compound, space group, system, functional, remark, result, observed
Mn₁₂LaB₆, R3̄m, -, DFT-PBE, -, maximum atom-resolved spin moment 1.550 μB, -
spinel zinc thiochromite, -, "-2.4% (001) biaxial strain, out-of-plane dimension fixed", DFT-PBE, -, maximum atom-resolved spin moment 2.686 μB; strain energy E_s 14.77 meV/atom; mean in-plane normal stress in the tension-positive convention -5.313 GPa, -
GeCr2SiTe6, R3, -, DFT (LDA), -, maximum atom-resolved spin moment 3.420 μB, -
cubic Sr2NiWO6, Fm-3m, -, HSEsol, -, maximum atom-resolved spin moment 1.724 μB, "Sr2NiWO6 (tetragonal B-site ordered double perovskite, I4/m): ordered moment = 1.9 μB (for Ni, 1.5 K, neutron powder diffraction)"
CrVO4-type ferric orthophosphate, -, -, DFT-HSE06, not the ground state, maximum atom-resolved spin moment 4.279 μB, "FePO4 (Pnma): ordered moment = 4.15 μB (for Fe, at 2 K, by neutron diffraction, on a powder)"
2H-barium manganese trioxide, P6₃/mmc, magnetic ordering: ferromagnetic, WC, -, maximum atom-resolved spin moment 2.682 μB, "BaMnO3 (P63/mmc): ordered moment = 1.31 μB (for Mn, 1.7 K, neutron powder diffraction)"
MnSO4, Cmcm, +2.4% uniaxial strain along [010], DFT-PBE, -, maximum atom-resolved spin moment 4.546 μB; strain energy E_s 1.470 meV/atom; stress along the uniaxial loading direction (positive for tension) 1.902 GPa, "unstrained MnSO4 (Cmcm): ordered moment = 4.8 μB (for Mn, 4.2 K, neutron powder diffraction)"
Cr₂Ti₄Ba₃O₁₅, C2, -, PBE+U, -, maximum atom-resolved spin moment 2.070 μB, -
NiCdCl₄, C2/m, "uniaxially strained by +2.4% along [010], zero transverse strain", r²SCAN+rVV10, -, maximum atom-resolved spin moment 1.627 μB, -
FeLi₂O₃, Cmc2₁, -, vdW-DF2, -, maximum atom-resolved spin moment 2.811 μB, -
AlGaFeO₄, Imma, -, PBE+U, -, maximum atom-resolved spin moment 3.730 μB, -
TiHf2NbO8, P2, "+1.5% uniaxial strain along [010], other dimensions held", DFT-r2SCAN, -, maximum atom-resolved spin moment 0.540 μB, -
Ba2ScRuO6, Fm-3m, -, DFT-PBEsol, doubtful: the smearing may have much effect on the result, maximum atom-resolved spin moment 1.707 μB, "ordered moment = 2.04 μB (for Ru, 3 K, neutron powder diffraction)"
Fe₄Sc₃Ge₄, Immm, -, DFT-PBE, -, maximum atom-resolved spin moment 1.900 μB, -
W₂CoFeO₈, P2, +2% (001) biaxial strain, DFT-PBE, -, maximum atom-resolved spin moment 3.703 μB; strain energy E_s 5.543 meV/atom; mean in-plane normal stress in the tension-positive convention 4.361 GPa, -
Mn₂SeTe, P2/m, uniaxially strained by +1.5% along [001], DFT-HSE06, -, maximum atom-resolved spin moment 4.489 μB, -